Computed values

orthorhombic calcium fluoride in Pnma; DFT-r2SCAN; cell volume per atom: 12 Å^3/atom [experiment: CaF2 (Fm-3m): volume = 13.58 Å³/atom (diffraction)]
monoclinic Pd₃AgBi in P2₁/m, (113̄) surface; DFT-PBEsol; vacuum work function: 4.7 eV